First-principles data

Formula, Space group, Functional, Result, observed
AcAgO2, R-3m, r2SCANh, calculated band gap Eg 3.7 eV, -
NaReSiN4, I-4, GGA-PBE, magnetic moment per atom 0.0 μB/atom, -
MnB2O4, P21, r2SCAN+U, crystallographic density Dx 3.79 g/cc; energy relative to competing phases 22 meV/atom, -
NaAsSe2, Cc, r2SCAN+rVV10, V/N 26 Å³ per atom, "NaAsSe2 (Pc): volume 25.47 Å³/atom (100 K, diffraction)"
YbFe4Al8, No. 139, r²SCAN, V/N 15 Å³ per atom, -
Os2Si, No. 225, r²SCAN, magnetic moment per atom 0.0 μB/atom, -
NaAuGe, No. 62, r²SCAN, magnetic moment per atom 0.0 μB/atom, -
NiFe2TiO6, No. 148, r2SCAN+rVV10, V/N 10 Å³ per atom, -
PaP2, No. 12, r²SCAN, formation energy per atom -0.9 eV/atom, -
LiSrAgTe2, No. 156, perturbation theory for the dielectric response (r2SCAN), clamped-ion dielectric constant ε∞ for polaron modeling 6.40, -
ZrNI, No. 14, r2SCAN+D3, magnetic moment per atom 0.0 μB/atom, -
EuAuGe, No. 44, GGA-PBE, magnetic moment per atom 2.4 μB/atom, -